We ran HSE06@PBE on SrAl2ZrO6 in R32 and found that its calculated bandgap energy is 5.44 eV.
We ran GW (G0W0 from LDA) on WMoS3Se in P3m1 (-0.5% biaxial strain in the (0001) plane) (remark: doubtful) and found that its calculated bandgap energy is 1.17 eV.
When In2AlN3 in P-3m1 is calculated with GW (G0W0 from LDA), the calculated bandgap energy is 1.70 eV.
When KAg2PS4 in I-42m is calculated with PBEsol, the calculated bandgap energy is 1.19 eV. Experiment gives it an optical gap of 2.92 eV (at an unstated temperature, from a Tauc plot).
When pyrite-type RuS2 (-4.5% uniaxial strain along [111], other dimensions held) is calculated with PBE, the calculated bandgap energy is 0.53 eV. When unstrained RuS2 (laurite, Pa-3) is measured, the band gap is 1.4 eV (approximate value).
When MnPdTe2 in P-3m1 (-1.5% uniaxial strain along [0001]) is calculated with LAK, the calculated bandgap energy is 0.00 eV.
When a sheet of SnSiSSe3 is calculated with HSE06, the calculated bandgap energy is 0.62 eV.
When CaPbTi2O6 in P4/mmm (at 8 GPa) is calculated with PBE0, the calculated bandgap energy is 3.34 eV.